Calculations on BaCaAuAg in F-43m, cubic with PBEsol yield a C44 of 9.32 GPa, an isotropically averaged Drude plasma energy of 4.459 eV, a directionally averaged resistivity–mean free path product of 14.11 10⁻¹⁶ Ω m², a Hill-averaged Poisson ratio of 0.371, a polycrystalline longitudinal elastic wave velocity vl of 2.734 km s⁻¹ and a polycrystalline transverse sound velocity of 1.238 km s⁻¹.

With r²SCAN+D3(BJ)-ATM, we obtain for SiS2 in P3221 (at 3 GPa) a volume of 19.9 A^3/atom. In experiments on SiS2 (I-42d) at ambient pressure, the volume is 21.34 Å³/atom (diffraction).

With PBEsol, we obtain for GaAl4P5 in I-4m2, tetragonal (remark: without LO-TO splitting) a highest-frequency Γ mode without LO–TO splitting of 474 cm⁻¹.

With PBEsol, we obtain for orthorhombic yttrium monoaluminate (under 9 GPa pressure) a volume of 9.7 A^3/atom. Measurements on YAlO3 (P63/mmc) at ambient pressure find a volume of 12.34 Å³/atom (diffraction).

Calculations on InSnAs in F-43m, cubic with PBEsol yield an enthalpy of formation of 0.21 eV atom⁻¹.

Calculations on Sn3Si2 in Imm2, orthorhombic (+1% axial strain along [010] at fixed cross-section) with PBEsol yield a lowest optical-branch frequency at the BZ center (negative for an imaginary mode) of 35.74 cm⁻¹.

With PBEsol, we obtain for Sc2CdGa in Fm-3m, cubic a calculated E_gap of 0.00 eV.

Calculations on Be2Hg2STe3 in Pmm2, orthorhombic (-2% (001) biaxial strain) with HSE06 yield a volume of 25.5 A^3/atom.

With PBEsol, we obtain for LiZnPO4 in I-4 (remark: without LO-TO splitting) a highest-frequency Γ mode without LO–TO splitting of 1005 cm⁻¹.

With PBEsol, we obtain for Ca4Al6O13 (C4A3) in I-43m, cubic a volume of 14.7 A^3/atom. As measured, it has a volume of 15.12 Å³/atom (diffraction).

With HSE06, we obtain for Ca3Sn2PbTe6 in C2/m (+0.5% biaxial strain in the (001) plane) a volume of 33.0 A^3/atom.

Calculations on CsLiCdTe2 in I-4m2, tetragonal with PBEsol yield a lowest optical-branch frequency at the BZ center (negative for an imaginary mode) of 48.74 cm⁻¹, an average ε∞ of 6.173 and an orientationally averaged refractive index in the long-wavelength limit of 2.485.